Relaxed structures from a DFT study of interstitial O in Sb2Se3 (Pnma)

They can include metastable forms and reference structures, such as a clean host or a free molecule. Learned potentials proposed many of the starting structures, and made any amorphous part.

A periodic cell (OSb24Se36, charge +1, atomic moments summing to 0.7 μB), relaxed in r2SCAN+rVV10 with forces of up to 0.40 eV/Å left:
61
Lattice="0 0 -11.609 0 -11.9659 0 -12.0115 0 0" pbc="T T T"
Se -10.533 -0.343 -11.395
Sb -4.276 -8.979 -11.177
Sb -4.275 -5.006 -11.162
Sb -4.27 -1.012 -11.188
Se -10.455 -5.185 -10.951
O -10.191 -2.068 -10.957
Se -10.596 -9.054 -10.919
Se -6.659 -8.997 -10.106
Se -6.649 -5.021 -10.088
Se -6.654 -1.024 -10.133
Sb -11.471 -3.12 -9.692
Sb -11.775 -7.037 -9.608
Se -3.479 -10.987 -9.37
Sb -11.865 -10.907 -9.434
Se -3.461 -3.01 -9.373
Se -3.475 -7.006 -9.344
Se -9.604 -11.037 -8.06
Se -9.575 -7.054 -8.03
Se -9.432 -3.019 -7.995
Sb -5.647 -10.97 -7.786
Sb -5.653 -6.983 -7.804
Sb -5.634 -3.007 -7.821
Se -0.649 -4.964 -7.328
Se -0.7 -8.999 -7.244
Se -0.693 -1.015 -7.233
Se -4.492 -8.976 -6.416
Se -4.494 -4.982 -6.428
Se -4.464 -0.996 -6.448
Sb -10.31 -8.983 -6.215
Sb -10.3 -5.035 -6.231
Sb -10.305 -1.041 -6.201
Sb -1.797 -10.984 -5.369
Sb -1.783 -3.018 -5.399
Sb -1.805 -6.967 -5.308
Se -7.554 -11.041 -5.202
Se -7.583 -7.056 -5.193
Se -7.557 -3.042 -5.166
Se -11.438 -10.995 -4.255
Se -11.39 -6.997 -4.335
Se -11.415 -3.027 -4.302
Sb -6.337 -1.057 -3.858
Sb -6.392 -9.04 -3.85
Sb -6.411 -5.052 -3.822
Se -2.613 -1.051 -3.595
Se -2.553 -8.942 -3.544
Se -2.537 -4.988 -3.518
Se -8.58 -9.024 -2.252
Se -8.581 -5.026 -2.261
Se -8.503 -1.018 -2.27
Sb -0.454 -0.943 -2.09
Sb -0.401 -8.94 -1.954
Sb -0.363 -4.958 -1.97
Se -5.301 -10.977 -1.554
Se -5.377 -7.011 -1.51
Se -5.327 -3.038 -1.54
Se -1.633 -10.933 -0.69
Se -1.57 -6.928 -0.588
Se -1.427 -2.945 -0.571
Sb -7.677 -11.008 -0.488
Sb -7.756 -7.027 -0.469
Sb -7.717 -3.021 -0.474

A periodic cell (OSb24Se36), relaxed in r2SCAN+rVV10 with forces of up to 0.35 eV/Å left:
61
Lattice="0 0 -11.609 0 -11.9659 0 -12.0115 0 0" pbc="T T T"
Sb -4.22 -8.973 -11.158
Sb -4.217 -4.998 -11.152
Sb -4.22 -0.975 -11.118
Se -10.479 -5.064 -10.954
Se -10.478 -1.073 -10.958
Se -10.506 -9.042 -10.935
Se -6.604 -8.999 -10.082
Se -6.596 -4.984 -10.052
Se -6.609 -0.991 -10.064
Sb -11.676 -11.037 -9.601
Sb -11.712 -7.046 -9.613
Sb -11.671 -3.06 -9.621
Se -3.359 -7.019 -9.369
Se -3.447 -10.956 -9.294
Se -3.434 -2.953 -9.332
Se -9.506 -11.014 -8.036
Se -9.55 -7.023 -8.027
Se -9.509 -3.03 -8.024
Sb -5.635 -10.933 -7.772
Sb -5.551 -6.908 -7.846
Sb -5.578 -2.938 -7.746
Se -0.696 -9.006 -7.29
Se -0.731 -5 -7.295
Se -0.662 -1.023 -7.26
Se -4.377 -4.932 -6.451
Se -4.453 -0.939 -6.371
Se -4.617 -8.919 -6.324
Sb -10.31 -9.016 -6.237
Sb -10.345 -5.022 -6.25
Sb -10.292 -1.041 -6.229
Se -7.439 -6.353 -5.57
Sb -1.773 -10.981 -5.324
Sb -1.76 -6.996 -5.347
Sb -1.765 -2.997 -5.348
Se -7.591 -11.159 -5.139
Se -7.486 -3.031 -5.095
O -7.956 -8.005 -5.007
Se -11.406 -11.008 -4.27
Se -11.39 -7.021 -4.289
Se -11.397 -3.007 -4.289
Sb -6.589 -9.1 -3.877
Sb -6.328 -1.049 -3.749
Sb -6.28 -4.908 -3.618
Se -2.539 -8.991 -3.523
Se -2.515 -5.002 -3.533
Se -2.532 -1.008 -3.512
Se -8.5 -5.024 -2.184
Se -8.514 -1.044 -2.183
Se -8.614 -8.997 -2.135
Sb -0.351 -8.976 -1.996
Sb -0.345 -4.976 -1.989
Sb -0.358 -0.988 -1.976
Se -5.376 -10.945 -1.502
Se -5.333 -6.987 -1.412
Se -5.34 -2.977 -1.401
Se -1.531 -10.956 -0.598
Se -1.521 -6.964 -0.628
Se -1.532 -2.99 -0.607
Sb -7.737 -10.986 -0.399
Sb -7.715 -7.009 -0.342
Sb -7.731 -2.988 -0.338

A periodic cell (OSb24Se36), relaxed in r2SCAN+rVV10:
61
Lattice="0 0 -11.609 0 -11.9659 0 -12.0115 0 0" pbc="T T T"
Sb -4.238 -8.805 -11.073
Sb -4.192 -4.792 -11.113
Sb -4.221 -0.863 -11.092
Se -10.5 -9.065 -10.994
Se -10.52 -5.081 -11.029
Se -10.54 -1.081 -11.029
Se -6.653 -8.847 -10.092
Se -6.616 -4.881 -10.11
Se -6.643 -0.83 -10.088
Sb -11.726 -11.057 -9.687
Sb -11.707 -7.058 -9.682
Sb -11.769 -3.089 -9.7
Se -3.337 -2.865 -9.405
Se -3.487 -10.839 -9.28
Se -3.463 -6.837 -9.293
Se -9.591 -3.055 -8.193
Se -9.526 -11.03 -8.11
Se -9.526 -7.029 -8.099
Sb -5.723 -2.802 -7.813
Sb -5.682 -10.836 -7.695
Sb -5.684 -6.824 -7.736
Se -0.641 -9.023 -7.329
Se -0.678 -5.016 -7.344
Se -0.67 -1.051 -7.342
O -7.349 -2.63 -6.529
Se -4.5 -8.807 -6.386
Se -4.602 -4.786 -6.373
Sb -10.273 -1.079 -6.382
Se -4.515 -0.878 -6.393
Sb -10.279 -9.066 -6.267
Sb -10.287 -5.057 -6.348
Sb -1.749 -11.016 -5.416
Sb -1.745 -7.048 -5.418
Sb -1.765 -3.048 -5.383
Se -7.55 -10.91 -5.134
Se -7.573 -6.896 -5.147
Se -7.764 -2.896 -4.828
Se -11.366 -11.03 -4.389
Se -11.364 -7.026 -4.387
Se -11.406 -3.038 -4.329
Sb -6.405 -8.901 -3.767
Sb -6.314 -5.02 -3.74
Se -2.501 -9.011 -3.6
Se -2.521 -5.056 -3.601
Se -2.519 -1.008 -3.596
Sb -6.32 -0.802 -3.636
Se -8.577 -8.857 -2.212
Se -8.515 -4.847 -2.207
Se -8.538 -0.881 -2.177
Sb -0.33 -5.002 -2.076
Sb -0.353 -8.984 -2.009
Sb -0.338 -1.006 -2.049
Se -5.386 -10.825 -1.5
Se -5.354 -6.899 -1.5
Se -5.346 -2.855 -1.443
Se -1.531 -3.006 -0.756
Se -1.554 -10.964 -0.667
Se -1.544 -6.99 -0.675
Sb -7.753 -10.822 -0.398
Sb -7.704 -6.858 -0.391
Sb -7.722 -2.88 -0.361

A periodic cell (OSb24Se36, charge -1, atomic moments summing to 0.7 μB), relaxed in r2SCAN+rVV10 with forces of up to 0.32 eV/Å left:
61
Lattice="0 0 -11.609 0 -11.9659 0 -12.0115 0 0" pbc="T T T"
Sb -4.295 -5.042 -11.265
Sb -4.252 -9.036 -11.207
Sb -4.278 -1.068 -11.219
Se -10.44 -8.94 -10.988
Se -10.512 -4.956 -10.975
Se -10.445 -0.975 -10.979
Se -6.704 -5.07 -10.295
Se -6.639 -9.12 -10.208
Se -6.663 -1.008 -10.198
Sb -11.715 -6.949 -9.661
Sb -11.635 -10.934 -9.639
Sb -11.704 -2.953 -9.643
Se -3.229 -11.055 -9.504
Se -3.58 -7.028 -9.429
Se -3.594 -3.072 -9.447
Se -9.563 -6.934 -8.095
Se -9.551 -2.914 -8.082
Se -9.475 -10.9 -8.048
Sb -5.829 -3.129 -7.851
Sb -5.788 -6.965 -7.813
Se -0.665 -4.909 -7.373
Sb -4.902 -11.003 -7.333
Se -0.684 -8.963 -7.246
Se -0.649 -0.859 -7.211
Se -4.586 -5.023 -6.543
Se -4.474 -1.563 -6.375
Se -4.421 -8.491 -6.31
Sb -10.302 -4.912 -6.284
Sb -10.263 -8.899 -6.236
Sb -10.225 -0.905 -6.208
O -3.426 -11.089 -5.997
Sb -1.752 -6.902 -5.365
Sb -1.717 -2.881 -5.372
Se -7.32 -11.058 -5.339
Sb -1.585 -10.889 -5.279
Se -7.629 -7.069 -5.235
Se -7.649 -3.102 -5.237
Se -11.345 -6.891 -4.338
Se -11.313 -2.953 -4.329
Se -11.033 -10.911 -4.164
Sb -6.328 -9.029 -3.869
Sb -6.476 -5.082 -3.873
Sb -6.352 -1.126 -3.904
Se -2.416 -8.914 -3.562
Se -2.562 -4.903 -3.556
Se -2.392 -0.896 -3.557
Se -8.541 -9.053 -2.356
Se -8.593 -5.066 -2.28
Se -8.547 -1.071 -2.349
Sb -0.203 -8.869 -2.002
Sb -0.374 -4.887 -2.037
Sb -0.182 -0.904 -2.011
Se -5.376 -11.044 -1.639
Se -5.375 -7.074 -1.6
Se -5.387 -3.056 -1.584
Se -1.391 -10.868 -0.698
Se -1.517 -6.905 -0.67
Se -1.494 -2.864 -0.665
Sb -7.728 -11.065 -0.522
Sb -7.743 -7.132 -0.492
Sb -7.757 -3.04 -0.488

A periodic cell (OSb24Se36, charge +1, atomic moments summing to 0.7 μB), relaxed in r2SCAN+rVV10 with forces of up to 0.12 eV/Å left:
61
Lattice="0 0 -11.609 0 -11.9659 0 -12.0115 0 0" pbc="T T T"
Sb -4.171 -8.962 -11.125
Sb -4.225 -4.947 -11.097
Sb -4.253 -0.937 -11.134
Se -10.434 -9.06 -10.959
Se -10.41 -5.088 -10.998
Se -10.468 -1.07 -10.952
Se -6.625 -8.84 -10.174
Se -6.597 -4.96 -10.026
Se -6.628 -0.935 -10.03
Sb -11.647 -11.021 -9.59
Sb -11.593 -7.048 -9.604
Sb -11.593 -3.092 -9.617
Se -3.484 -10.971 -9.305
Se -3.433 -6.951 -9.306
Se -3.469 -2.958 -9.28
Se -9.491 -11.026 -8.012
Se -9.46 -7.031 -8.004
Se -9.45 -3.051 -8.009
Sb -5.68 -2.965 -7.879
Sb -5.651 -6.945 -7.793
Sb -5.661 -10.961 -7.684
Se -0.62 -9.001 -7.266
Se -0.633 -5.021 -7.272
Se -0.622 -1.047 -7.289
Se -4.444 -8.954 -6.404
Se -4.516 -4.936 -6.402
Se -4.541 -0.988 -6.371
Sb -10.255 -9.043 -6.206
Sb -10.271 -5.042 -6.217
Sb -10.265 -1.056 -6.222
Sb -1.719 -7.013 -5.353
Sb -1.777 -3.007 -5.374
Sb -1.741 -10.987 -5.348
Se -7.471 -7.07 -5.164
Se -7.535 -11.045 -5.143
Se -7.576 -3.221 -4.872
Se -11.367 -11.023 -4.301
Se -11.357 -7.013 -4.273
Se -11.42 -3.032 -4.313
Sb -6.279 -9.08 -3.881
Sb -6.097 -5.22 -3.831
Sb -6.347 -1.082 -3.701
Se -2.531 -5.006 -3.562
Se -2.48 -9.01 -3.537
Se -2.533 -1.018 -3.543
Se -9.016 -4.279 -2.431
O -7.702 -5.523 -2.326
Se -8.453 -8.951 -2.242
Se -8.548 -0.85 -2.172
Sb -0.317 -8.991 -1.97
Sb -0.4 -5.001 -1.967
Sb -0.388 -1.014 -1.957
Se -5.156 -7.019 -1.488
Se -5.462 -3.01 -1.478
Se -5.315 -10.958 -1.434
Se -1.522 -10.964 -0.593
Se -1.505 -7.012 -0.591
Se -1.553 -2.992 -0.581
Sb -7.558 -6.968 -0.524
Sb -7.717 -10.83 -0.393
Sb -7.815 -2.772 -0.359

A periodic cell (OSb24Se36), relaxed in r2SCAN+rVV10 with forces of up to 0.27 eV/Å left:
61
Lattice="0 0 -11.609 0 -11.9659 0 -12.0115 0 0" pbc="T T T"
Sb -4.267 -8.783 -11.159
Sb -4.224 -4.755 -11.172
Sb -4.326 -0.818 -11.19
Se -10.505 -9.109 -11.045
Se -10.463 -5.03 -11.023
Se -10.51 -1.101 -11.024
Se -6.651 -8.803 -10.088
Se -6.726 -4.877 -10.086
Se -6.681 -0.842 -10.061
Sb -11.729 -11.071 -9.691
Sb -11.733 -3.122 -9.686
Sb -11.604 -7.059 -9.577
Se -3.475 -10.829 -9.361
Se -3.495 -6.776 -9.338
Se -3.549 -2.846 -9.34
Se -9.585 -11.09 -8.108
Se -9.554 -3.044 -8.07
Se -9.494 -7.168 -8.037
Sb -5.674 -10.791 -7.844
Sb -5.665 -6.815 -7.752
Sb -5.745 -2.852 -7.815
Se -0.76 -8.95 -7.55
Se -0.63 -5.077 -7.377
Se -0.743 -1.114 -7.401
Se -4.503 -8.783 -6.434
Se -4.538 -4.791 -6.41
Se -4.54 -0.847 -6.447
Sb -10.288 -5.197 -6.279
Sb -10.378 -1.162 -6.331
Sb -10.58 -9.334 -6.194
Sb -1.709 -10.954 -5.624
Sb -1.796 -7.027 -5.359
Sb -1.745 -3.031 -5.386
Se -7.544 -10.827 -5.265
O -11.772 -10.792 -5.184
Se -7.567 -6.86 -5.151
Se -7.624 -2.855 -5.168
Se -11.405 -7.068 -4.382
Se -11.374 -3.154 -4.392
Sb -6.322 -0.839 -4.037
Sb -6.341 -8.851 -3.848
Sb -6.4 -4.851 -3.802
Se -2.422 -9.104 -3.665
Se -2.264 -0.91 -3.708
Se -2.575 -5.06 -3.581
Se -10.305 -11.656 -3.271
Se -8.517 -8.848 -2.268
Se -8.575 -4.875 -2.215
Se -8.478 -0.808 -2.212
Sb -0.271 -9.085 -1.961
Sb -0.454 -5.092 -1.95
Sb -0.197 -1.132 -1.92
Se -5.362 -6.841 -1.534
Se -5.354 -10.795 -1.448
Se -5.484 -2.817 -1.442
Se -1.51 -11.06 -0.709
Se -1.551 -7.155 -0.672
Sb -7.755 -6.901 -0.509
Se -1.734 -3.305 -0.532
Sb -7.745 -10.776 -0.385
Sb -7.779 -3.101 -0.201

A periodic cell (OSb48Se72, charge -1, atomic moments summing to 0.7 μB), relaxed in r2SCAN+rVV10:
121
Lattice="0 11.9659 11.609 0 11.9659 -11.609 -12.0115 0 11.609" pbc="T T T"
Se -0.631 10.964 -7.294
Se -0.619 14.973 -7.334
Sb -1.698 8.887 -5.439
Sb -1.722 12.885 -5.412
Sb -6.325 11.005 -3.713
Se -2.507 6.964 -3.588
Se -2.472 10.933 -3.604
Se -2.523 14.971 -3.628
Sb -0.251 14.967 -2.358
Se -8.529 10.997 -2.228
Sb -0.336 6.907 -2.074
Sb -0.249 10.812 -2.075
Sb -0.256 19.12 -2.085
Sb -0.366 3.004 -2.049
Se -5.376 8.949 -1.497
Se -5.31 12.932 -1.534
Se -5.303 16.996 -1.529
Se -1.545 12.85 -0.887
Se -1.555 17.093 -0.893
Se -1.516 8.919 -0.669
Se -1.523 21.019 -0.677
Se -1.522 4.982 -0.632
Sb -7.801 8.951 -0.47
Sb -7.629 12.998 -0.376
Sb -4.284 10.903 0.362
Sb -4.286 19.022 0.376
Sb -4.264 6.948 0.473
Se -10.433 11.009 0.594
Sb -3.719 14.965 0.733
O -1.492 14.974 1.295
Sb -0.311 16.683 1.446
Se -6.675 6.947 1.47
Se -6.628 10.935 1.488
Sb -0.305 13.265 1.46
Se -6.426 14.966 1.482
Sb -11.657 12.981 1.938
Se -3.471 8.933 2.23
Se -3.473 20.997 2.239
Se -3.499 4.966 2.255
Se -3.442 12.823 2.33
Se -3.443 17.098 2.337
Se -9.489 8.926 3.47
Se -9.478 12.953 3.53
Se -9.475 16.987 3.528
Sb -5.639 8.957 3.835
Sb -5.703 12.98 3.833
Sb -5.703 16.971 3.84
Sb -5.641 20.991 3.847
Sb -5.682 4.995 3.852
Se -0.63 7.002 4.311
Se -0.638 11.019 4.289
Se -0.587 14.973 4.323
Se -0.632 18.922 4.306
Se -4.473 14.968 5.139
Se -4.46 3.006 5.173
Sb -10.215 6.857 5.22
Se -4.438 6.964 5.165
Se -4.466 10.956 5.155
Se -4.463 18.987 5.163
Se -4.45 22.983 5.179
Sb -10.222 10.849 5.258
Sb -10.247 14.971 5.281
Sb -10.225 19.092 5.261
Sb -1.723 5.089 6.197
Sb -1.7 9.094 6.151
Sb -1.683 13.018 6.17
Sb -1.676 16.938 6.165
Se -7.516 8.949 6.404
Se -7.526 12.955 6.396
Se -7.532 16.951 6.399
Se -7.532 20.956 6.412
Se -7.493 1.001 6.463
Se -7.486 4.982 6.462
Se -11.343 4.981 7.297
Se -11.343 8.929 7.267
Se -11.369 12.986 7.33
Se -11.374 16.958 7.334
Sb -6.348 10.93 7.723
Sb -6.354 18.972 7.726
Sb -6.321 2.987 7.825
Sb -6.358 14.95 7.806
Sb -6.306 6.937 7.884
Se -2.475 7.047 7.997
Se -2.518 11.006 8.011
Se -2.517 14.967 8.026
Se -8.515 10.962 9.315
Se -8.555 14.956 9.305
Se -8.524 18.951 9.31
Se -8.469 2.999 9.407
Se -8.507 6.958 9.376
Sb -0.347 11.06 9.52
Se -5.365 9.008 10.116
Se -5.384 12.984 10.092
Se -5.381 16.936 10.083
Se -1.519 12.99 10.978
Sb -7.79 8.985 11.13
Sb -7.754 16.955 11.136
Sb -7.618 4.944 11.236
Sb -7.754 12.945 11.15
Sb -4.286 14.964 12.039
Se -10.48 10.934 12.127
Sb -4.263 11.012 12.082
Se -10.475 19.008 12.109
Se -10.447 2.998 12.236
Se -10.43 6.962 12.214
Se -10.494 14.973 12.2
Se -6.635 7.018 13.109
Se -6.671 11.007 13.086
Se -6.68 14.96 13.082
Sb -11.674 9.028 13.389
Sb -11.669 20.91 13.369
Sb -11.65 4.996 13.554
Se -3.5 12.994 13.865
Se -9.482 12.988 15.031
Se -9.489 16.958 15.038
Se -9.491 9.033 15.079
Sb -5.684 12.989 15.458
Sb -10.119 14.975 16.698
Sb -10.223 11.124 16.817
Se -11.349 9.046 18.868
Se -11.345 12.991 18.9

A periodic cell (OSb48Se72, charge +1, atomic moments summing to 0.7 μB), relaxed in r2SCAN+rVV10:
121
Lattice="0 11.9659 11.609 0 11.9659 -11.609 -12.0115 0 11.609" pbc="T T T"
Se -0.763 14.999 -7.477
Se -0.696 10.89 -7.344
Sb -1.681 12.976 -5.599
Sb -1.722 8.954 -5.328
Sb -6.311 10.957 -3.834
Se -2.524 6.912 -3.557
Se -2.232 11.059 -3.627
Se -2.466 14.855 -3.605
Se -8.496 10.935 -2.276
Sb -0.365 2.913 -1.959
Sb -0.314 14.893 -1.981
Sb -0.339 18.873 -2.03
Sb -0.395 6.881 -1.931
Sb -0.257 10.897 -1.743
Se -5.39 16.94 -1.571
Se -5.315 8.979 -1.463
Se -5.338 12.962 -1.503
Se -1.505 16.846 -0.662
Se -1.56 4.891 -0.609
Se -1.641 8.771 -0.56
Se -1.538 12.915 -0.626
Se -1.514 20.863 -0.645
Sb -7.717 8.985 -0.46
Sb -7.733 12.941 -0.472
Sb -4.255 11.012 0.424
Sb -4.285 15.026 0.414
Sb -4.244 19.009 0.414
Sb -4.204 7.025 0.528
Se -10.467 10.906 0.565
Se -6.63 11.005 1.503
Se -6.663 14.967 1.463
Se -6.614 7.025 1.565
Sb -11.679 12.899 1.91
Se -3.474 13.011 2.24
Se -3.529 17.025 2.21
Se -3.489 20.912 2.234
Se -3.441 5.029 2.323
Se -3.472 9.048 2.312
Se -9.498 8.943 3.549
Se -9.555 12.889 3.544
Se -9.459 16.817 3.616
Sb -5.673 13.052 3.714
Sb -5.637 5.043 3.842
Sb -5.687 8.978 3.778
Sb -5.652 16.965 3.918
Sb -5.639 20.944 3.871
Se -0.616 6.922 4.277
Se -0.64 10.892 4.305
Se -0.62 14.893 4.286
Se -0.623 18.883 4.306
Se -4.436 14.995 5.146
Se -4.497 3.014 5.2
Se -4.5 7.048 5.224
Sb -10.292 10.841 5.248
Se -4.536 11.041 5.172
Se -4.427 18.944 5.207
Se -4.432 22.91 5.175
Sb -10.233 18.777 5.292
Sb -10.302 6.902 5.452
Sb -10.604 14.607 5.524
Sb -1.727 8.91 6.241
Sb -1.738 16.915 6.225
Sb -1.813 4.933 6.297
Sb -1.738 12.906 6.261
Se -7.524 0.952 6.411
Se -7.551 13.072 6.388
Se -7.506 20.924 6.429
Se -7.531 5.012 6.454
Se -7.594 9.036 6.454
O -11.785 13.231 6.543
Se -7.5 16.955 6.452
Se -11.347 4.918 7.255
Se -11.341 8.845 7.273
Se -11.419 16.894 7.294
Sb -6.27 11.051 7.509
Sb -6.319 2.983 7.718
Sb -6.371 7.02 7.836
Sb -6.304 18.948 7.79
Sb -6.332 14.984 7.853
Se -2.548 10.912 8.042
Se -2.512 14.908 8.038
Se -2.547 6.931 8.081
Se -10.241 12.182 8.483
Se -8.543 2.924 9.275
Se -8.566 6.974 9.38
Se -8.472 15.023 9.434
Se -8.491 18.951 9.359
Se -8.413 11.083 9.459
Sb -0.344 10.89 9.562
Se -5.49 9.047 10.148
Se -5.353 13.026 10.235
Se -5.303 16.995 10.178
Sb -7.803 4.875 11.027
Se -1.551 12.9 10.965
Sb -7.705 17.009 11.179
Sb -7.714 13.066 11.344
Sb -7.759 8.737 11.399
Sb -4.286 11.006 12.063
Sb -4.223 14.984 12.083
Se -10.456 2.922 12.225
Se -10.458 6.952 12.216
Se -10.509 10.913 12.229
Se -10.492 14.888 12.224
Se -10.432 18.893 12.247
Se -6.667 6.92 13.053
Se -6.657 10.971 13.17
Se -6.597 15.011 13.186
Sb -11.658 20.882 13.512
Sb -11.678 8.87 13.632
Sb -11.679 12.937 13.623
Sb -11.623 16.909 13.635
Sb -11.572 4.928 13.658
Se -3.46 12.958 13.883
Se -9.474 8.918 15.139
Se -9.482 12.866 15.134
Se -9.455 16.864 15.164
Sb -5.648 12.964 15.425
Sb -10.248 14.901 16.939
Sb -10.267 10.884 16.96
Se -11.385 8.913 18.943
Se -11.37 12.896 18.911

A periodic cell (OSb48Se72, charge -2), relaxed in r2SCAN+rVV10:
121
Lattice="0 11.9659 11.609 0 11.9659 -11.609 -12.0115 0 11.609" pbc="T T T"
Se -0.622 10.959 -7.3
Se -0.613 14.966 -7.347
Sb -1.695 8.883 -5.438
Sb -1.719 12.882 -5.42
Sb -6.298 10.997 -3.708
Se -2.519 6.968 -3.592
Se -2.476 10.935 -3.606
Se -2.534 14.964 -3.628
Sb -0.263 14.96 -2.346
Se -8.5 10.992 -2.226
Sb -0.359 2.999 -2.073
Sb -0.339 6.906 -2.095
Sb -0.243 10.81 -2.088
Sb -0.243 19.116 -2.1
Se -5.364 8.947 -1.49
Se -5.301 12.921 -1.537
Se -5.296 16.986 -1.534
Se -1.537 12.858 -0.874
Se -1.54 17.07 -0.88
Se -1.514 8.932 -0.671
Se -1.514 21.001 -0.68
Se -1.513 4.978 -0.645
Sb -7.795 8.945 -0.469
Sb -7.617 13.005 -0.371
Sb -4.273 10.897 0.365
Sb -4.271 19.016 0.365
Sb -4.256 6.939 0.468
Se -10.424 11.004 0.591
Sb -3.647 14.958 0.743
O -1.468 14.965 1.336
Se -6.662 6.95 1.48
Se -6.622 10.94 1.489
Sb -0.259 13.246 1.468
Se -6.393 14.955 1.478
Sb -0.271 16.679 1.458
Sb -11.639 12.977 1.93
Se -3.481 8.932 2.234
Se -3.476 20.983 2.236
Se -3.497 4.967 2.264
Se -3.432 12.817 2.343
Se -3.432 17.101 2.341
Se -9.48 8.928 3.464
Se -9.465 12.944 3.526
Se -9.458 16.983 3.523
Sb -5.647 8.953 3.841
Sb -5.703 12.974 3.816
Sb -5.704 16.95 3.819
Sb -5.643 20.969 3.844
Sb -5.689 4.986 3.86
Se -0.619 7.004 4.307
Se -0.613 11.013 4.304
Se -0.616 18.918 4.305
Se -0.544 14.973 4.358
Se -4.466 14.959 5.125
Se -4.457 2.997 5.174
Sb -10.179 6.838 5.201
Se -4.444 6.961 5.17
Se -4.465 10.95 5.154
Se -4.462 18.964 5.156
Se -4.443 22.96 5.165
Sb -10.22 10.837 5.267
Sb -10.243 14.963 5.281
Sb -10.216 19.091 5.267
Sb -1.718 5.081 6.201
Sb -1.693 9.088 6.162
Sb -1.66 13.019 6.161
Sb -1.652 16.935 6.158
Se -7.513 8.959 6.421
Se -7.517 12.96 6.398
Se -7.514 16.95 6.396
Se -7.511 20.946 6.42
Se -7.472 0.994 6.478
Se -7.473 4.981 6.478
Se -11.343 4.992 7.328
Se -11.346 8.942 7.274
Se -11.367 12.978 7.31
Se -11.365 16.952 7.317
Sb -6.331 10.938 7.725
Sb -6.332 18.966 7.729
Sb -6.3 2.985 7.84
Sb -6.343 14.95 7.798
Sb -6.296 6.938 7.898
Se -2.485 7.03 8.004
Se -2.519 11.004 8.011
Se -2.519 14.965 8.021
Se -8.498 10.957 9.314
Se -8.522 14.953 9.317
Se -8.504 18.945 9.311
Se -8.459 2.988 9.402
Se -8.496 6.953 9.386
Sb -0.338 11.058 9.506
Se -5.364 9 10.12
Se -5.366 12.98 10.096
Se -5.371 16.931 10.097
Se -1.51 12.982 10.969
Sb -7.789 8.984 11.142
Sb -7.609 4.932 11.244
Sb -7.736 12.935 11.161
Sb -7.742 16.961 11.155
Sb -4.267 14.96 12.049
Se -10.475 10.929 12.108
Sb -4.247 11.008 12.077
Se -10.473 19.014 12.095
Se -10.439 3.001 12.228
Se -10.429 6.963 12.201
Se -10.493 14.965 12.159
Se -6.619 7.005 13.098
Se -6.652 11.001 13.09
Se -6.665 14.957 13.084
Sb -11.655 9.032 13.387
Sb -11.662 20.907 13.364
Sb -11.635 4.997 13.551
Se -3.497 12.985 13.873
Se -9.483 12.994 15.029
Se -9.482 16.943 15.027
Se -9.477 9.035 15.081
Sb -5.689 12.977 15.466
Sb -10.053 14.971 16.728
Sb -10.181 11.142 16.818
Se -11.345 9.024 18.879
Se -11.344 12.973 18.926
